Simulation summary

Compound  Space group  Method  Remark  Result  lab value
Ca2NI  R-3m  HSE  -  computed least direct gap 3.46 eV; computed band gap with spin-orbit coupling 3.14 eV  -
Ag2Ga2Te3S  C2  HSE  -  computed least direct gap 1.37 eV; computed band gap with spin-orbit coupling 1.22 eV  -
LaBi5O9  Cm  HSE  -  computed least direct gap 3.06 eV  -
β-VTeO4  P21/c  r2SCAN+U  -  computed least direct gap 2.19 eV  -
InTeS  Pc  HSE  -  computed least direct gap 1.19 eV  -
Cd3In2Se6  R3  HSE  -  computed least direct gap 1.67 eV  -
c-BAs  -  HSE  -  computed least direct gap 4.11 eV  smallest direct gap 4.12 eV (zinc blende, 300 K, spectroscopic ellipsometry)
Rb2CeO3  C2/m  HSE  -  computed least direct gap 4.16 eV; density 5.22 g/cm³; energy above competing phases -51 meV/atom  Rb2CeO3 (high-temperature, α-NaFeO2 type, R-3m): density 4.94 g/cm³ (powder)
Tl4SeI2  Cmce  HSE  -  computed least direct gap 1.27 eV  -
Cd3Te2S  P3m1  HSE  -  computed least direct gap 0.99 eV  -
Ba4AlSbO8  Cmmm  HSE  -  computed least direct gap 4.49 eV  -
Li4Ca2MgSi2N6  C2/m  HSE  -  computed least direct gap 4.63 eV  -
CaAg2Se2  P-3m1  HSE  -  computed least direct gap 1.49 eV; computed band gap with spin-orbit coupling 1.38 eV  -
KMgBO3  P213  HSE  -  computed least direct gap 6.37 eV  -
fingerite (Cu11V6O26)  -  r2SCAN+U  -  computed least direct gap 1.86 eV  -
cryolite-type Na3ScCl6  -  HSE  -  computed least direct gap 5.65 eV  -
AlGeTe  R-3m  HSE  -  computed least direct gap 1.14 eV; computed band gap with spin-orbit coupling 1.08 eV  -
Co2Mn3O8  Pmn21  HSE  -  computed least direct gap 2.61 eV; density 5.22 g/cm³; energy above competing phases -19 meV/atom  density 5.13 g/cm³ (orthorhombic)
SmHO  F-43m  HSE  4f levels left out  computed least direct gap 5.07 eV  -
CsAg2Cl3  Immm  HSE  -  computed least direct gap 3.73 eV  -
AlHS  Pnnm  HSE  -  computed least direct gap 4.40 eV  -
rock-salt SrO  -  r2SCANh  -  computed least direct gap 4.69 eV; density 5.03 g/cm³; energy above competing phases -834 meV/atom  smallest direct gap 5.79 eV (NaCl type, single crystal, 2 K, direct gap at X point), density 5.1 g/cm³ (cubic, 298 K)
AlPS4  P-42c  HSE  -  computed least direct gap 4.12 eV  -
Cd2SiTe4  I-42m  HSE  -  computed least direct gap 2.45 eV  -